Simulation summary

PBE+D3(BJ) predicts that an ultrathin sheet of 2H-SnS2 (5-layer stack) has a calculated lowest direct bandgap of 1.664 eV. In the lab, bulk SnS2 (CdI2 type, P-3m1) shows a smallest direct gap of 2.88 eV (single crystal, forbidden direct transitions, optical absorption). LDA gives a (11-20) film of GaAlAs2 (about 8 Å thick ({110} on the underlying cubic axes), with Sb for the outermost As) a calculated lowest direct bandgap of 0.897 eV. PBEsol gives a (11-20)-oriented surface of Mg2Cd3Te5 [No. 160] (6.9-Å-thick slab) a calculated lowest direct bandgap of 1.820 eV. When Cd0.6Mg0.4Te (alloy, F-43m) is measured, the band gap is 2.35 eV (film, 5 K). r2SCAN gives a (11-20)-oriented surface of Pb4SnTe5 [No. 166] (9.1-Å-thick slab) (remark: doubtful: two programs disagree under PBEsol) a calculated lowest direct bandgap of 1.067 eV. When Pb0.8Sn0.2Te (alloy, Fm-3m) is measured, the band gap is 0.21 eV (300 K, p-type, electrolyte contact, near-surface region, capacitance-voltage extrapolation). HSE06 predicts that CdSiCS [No. 156] has a calculated lowest direct bandgap of 1.773 eV. LDA predicts that a (11-20)-oriented surface of In4NAs3 [No. 160] (6.1-Å-thick slab) has a calculated lowest direct bandgap of 0.569 eV. HSE06+D3(BJ) gives the (10-10) surface of wurtzite InAs [P63mc] (3.7 Å film) a calculated lowest direct bandgap of 2.104 eV. In the lab, InAs (wurtzite, P63mc) shows a band gap of 0.48 eV (nanostructure, 10 K, polarized photocurrent spectroscopy). rVV10 gives InGaAl2N4 [No. 82] a calculated lowest direct bandgap of 1.914 eV. PBEsol gives a slab cut parallel to the (11-20) plane of MgZnSe2 (parent-cubic {110} orientation, thickness of about 8 Å, with replacement of the outermost selenium by tellurium) a calculated lowest direct bandgap of 2.163 eV. optB88-vdW gives a (11-20) film of BeSiP2 (about 11 Å thick (on the ordered crystal's own axes)) a calculated lowest direct bandgap of 0.951 eV. PBE+D3(BJ) gives a (010)-oriented surface of InGaAlN3 [No. 8] (9.7-Å-thick slab) a calculated lowest direct bandgap of 1.356 eV. HSE06@PBE predicts that an ultrathin sheet of HfS3 [No. 11] (1 monolayer) has a calculated lowest direct bandgap of 2.079 eV. In the lab, HfS3 (monoclinic ZrSe3-type, P21/m) shows a smallest direct gap of 2.3 eV (nanostructure, UV-vis-NIR absorption).